Simulation summary

Cu4Ti3 [I4/mmm] / DFT-PBE / mean atomic volume: 14.1 Å3/atom [lab value: volume = 13.86 Å³/atom (diffraction)]
CsTl3F4 [Cm] / DFT (r2SCAN) / mean atomic volume: 24.0 Å3/atom
CuPO3 [I-4m2] / DFT-PBE / mean atomic volume: 24.3 Å3/atom
CuRb7F9 [C2/m] / DFT (r2SCAN) / mean atomic volume: 21.0 Å3/atom